B2 TmZn
functional: vdW-DF2
volume per atom: 23.2 Å³/atom
measured: volume = 21.70 Å³/atom (diffraction)

alpha-Sm [R-3m, No. 166]
functional: vdW-DF-cx
remark: 4f moments left out
Sm spin moment: 0.00 Bohr magnetons
measured: ordered moment = 0.1 μB (rhombohedral, for Sm)

MgIn2S4 [Imma]
functional: rev-vdW-DF2
remark: in the model cell's axes, which needn't be the real crystal's
C11: 118 GPa
C12: 34.9 GPa
C13: 59.8 GPa
C33: 87.0 GPa
C44: 37.7 GPa
C66: 13.6 GPa

orthorhombic Cs2Cd3Te4 [Ibam, No. 72]
functional: B3LYP
calculated min. direct gap: 2.59 eV
measured: band gap = 2.45 eV (direct)

paratellurite (TeO2)
functional: rVV10
ΔE_f: -1.14 eV/atom
measured: formation enthalpy = -322.6 kJ/mol, or -1.115 eV/atom (298 K)

spinel ZnGa2O4
functional: r2SCAN meta-GGA
high-frequency dielectric constant ε_∞: 3.85
measured: electronic permittivity = 3.78 (single crystal, infrared ellipsometry)

orthorhombic CsLu7Se11 [Cmce, No. 64]
functional: rev-vdW-DF2
cell length a: 15.844 Å
unit-cell edge length b: 13.845 Å
cell parameter along the c axis: 19.489 Å
measured: a = 15.849, b = 13.858, c = 19.509 Å (293 K, diffraction, on the paper's own axes)

CdI2-type MgI2
functional: RPBE
remark: it relaxed far from the starting structure
volume per atom: 45.9 Å³/atom
measured: volume = 34.18 Å³/atom (150 K, diffraction)

hcp Mg
functional: DFT-LDA
K_0: 40 GPa
measured: bulk modulus = 35.4 GPa (hcp, polycrystal)

beta-GaS [P63/mmc, No. 194]
functional: PBE0
remark: of the electrons alone, at long wavelengths
refraction index: 2.21
optical birefringence: 0.506
measured: refractive index = 2.715 (at 633 nm)

double perovskite Ca3WO6
functional: PBE0
ΔE_f: -2.87 eV/atom
measured: formation enthalpy = -2933 kJ/mol (298 K)

orthorhombic TiOCl [Pmmn, No. 59]
functional: DFT (PBEsol)
total magnetic moment per atom: 0.00 μ_B/atom

Ag
functional: optB86b-vdW
C33: 129 GPa
C44: 48.1 GPa
C66: 48.1 GPa
measured: C44 = 46.12 GPa (fcc, single crystal, 300 K)

tetragonal ScCu2 [I4/mmm, No. 139]
functional: r2SCAN meta-GGA
volume per atom: 14.8 Å³/atom

alpha-Bi2O3 [P21/c, No. 14]
functional: PBE+D3
ΔE_f: -1.27 eV/atom
measured: formation enthalpy = -574 kJ/mol (monoclinic, 298 K)

α-SrSiO3 [C2/c]
functional: r2SCANh
calculated bandgap energy: 6.21 eV

eulytite (Bi4Si3O12)
functional: r2SCAN+D3
remark: of the electrons alone, at long wavelengths
refraction index: 1.99
optical birefringence: 0.000
measured: refractive index = 2.05 (eulytine, at 589 nm)

monoclinic TiCl4 [P21/c, No. 14]
functional: DFT (PBEsol)
ΔE_f: -1.62 eV/atom

zinc-blende AlP [F-43m]
functional: RPBE
ε_s: 10.3
measured: static permittivity = 9.8 (300 K)

orthorhombic NdFeO3 [Pnma, No. 62]
functional: r2SCAN+rVV10
volume per atom: 11.8 Å³/atom
measured: volume = 11.82 Å³/atom (293 K, diffraction)

orthorhombic Sr2Si5N8 [Pmn21, No. 31]
functional: HSE06 hybrid DFT
volume per atom: 12.1 Å³/atom

D022 TaAl3 [I4/mmm, No. 139]
functional: HSE06 hybrid DFT
ΔE_f: -0.40 eV/atom
measured: formation enthalpy = -26.1 kcal/mol (298 K)

cubic perovskite SrTiO3
functional: DFT-LDA
remark: the highest polar mode's
zone-center TO phonon frequency: 556 cm⁻¹

orthorhombic CoGa2O4 [Imma, No. 74]
functional: B3LYP
calculated bandgap energy: 2.73 eV
measured: CoGa2O4 (spinel, Fd-3m): optical gap = 3.55 eV (single crystal, pseudo-direct, optical absorption)